DFT results

According to CHGNet 0.3.0 (machine-learned potential), AlB5N6 (space group R3) (at p = 6 GPa) has a volume of 6.5 Å³ per atom. At the DFT-PBEsol level, ordered Ga0.5Sc0.5N (space group P3m1) shows a volume of 12.8 Å³ per atom. According to Stillinger-Weber (force field), ordered ZnS0.5Se0.5 (space group P3m1) has a volume of 21.3 Å³ per atom. At the PET-OMAD-S (machine-learned potential) level, AuInSn2 (space group P4mm) (+1% biaxial strain in the (001) plane) shows a volume of 23.4 Å³ per atom. At the DFT-PBE level, W2InCuO8 (space group P2) (uniaxial strain ε = +1% along [001]) shows a volume of 12.1 Å³ per atom. Measurements on unstrained W2InCuO8 (C2/c) find a volume of 11.68 Å³/atom (diffraction). According to GFN1-xTB (tight binding), wurtzite InN (space group P63mc) (ε_biax = +2% in the (0001) plane) has a volume of 17.8 Å³ per atom. When unstrained InN (P63mc) is measured, the volume is 15.39 Å³/atom (diffraction). According to vdW-DF-C09, NiPtCo2Si4 (space group Pm) (ε_biax = +2% in the (010) plane) has a volume of 12.7 Å³ per atom. At the PET-OMat-S (machine-learned potential) level, NiPdTi2Si4 (space group Pm) (at p = 1.5 GPa) shows a volume of 14.1 Å³ per atom. According to DFT-PBE, LuYLa2O6 (space group P3m1) has a volume of 14.9 Å³ per atom. At the DFT-PBEsol level, NbW2CN2 (space group Cm) (-0.75% biaxial strain in the (001) plane) shows a volume of 10.2 Å³ per atom. At the DFT-PBE level, Al3Ru3Ti2 (space group P-4m2) (ε_biax = -0.8% in the (100) plane) shows a volume of 14.6 Å³ per atom. According to r2SCAN+D3(BJ), alpha-PbO (space group P4/nmm) (ε_biax = -0.5% in the (001) plane) has a volume of 19.8 Å³ per atom. Experiment gives unstrained PbO (P4/nmm) a volume of 19.84 Å³/atom (diffraction). According to PET-OMAD-S (machine-learned potential), SrSnNbTiO6 (space group F-43m) (+0.75% biaxial strain in the (001) plane) has a volume of 12.6 Å³ per atom. According to PET-MAD-S 1.6+D3(BJ) (machine-learned potential), ordered WSe1.5Te0.5 (space group Imm2) (ε_biax = -1% in the (010) plane) has a volume of 21.7 Å³ per atom. According to PET-MAD-S 1.6 (machine-learned potential), ordered Hf0.25Zr0.75O2 (space group I-42m) (uniaxial strain ε = +1% along [110]) has a volume of 11.3 Å³ per atom. At the DFT-r2SCAN level, PbSiO4 (space group F-43m) shows a volume of 24.4 Å³ per atom. At the MACE-MPA-0 (machine-learned potential) level, AlInO3 (space group Cm) shows a volume of 11.8 Å³ per atom. According to revPBE, RbNaHI (space group P4mm) has a volume of 37.7 Å³ per atom. According to revPBE, MoP (space group P-6m2) (-3% biaxial strain in the (0001) plane) has a volume of 14.1 Å³ per atom. Measurements on unstrained MoP (P-6m2) find a volume of 14.35 Å³/atom (diffraction). According to DFT-PBE, ZrSiN2O (space group Cm) has a volume of 14.6 Å³ per atom. At the DFT-PBEsol level, cubic TaPb2ScO6 shows a volume of 13.3 Å³ per atom. According to PET-MAD-S 1.6 (machine-learned potential), Li3ScF2Cl4 (space group I4/mmm) has a volume of 25.1 Å³ per atom. At the DFT-PBEsol level, MnCdS2 (space group Cm) (uniaxial strain ε = -1.6% along [010]) shows a volume of 22.2 Å³ per atom. At the DFT (LDA) level, TaScO4 (space group P-4m2) (at p = 8 GPa) shows a volume of 9.8 Å³ per atom.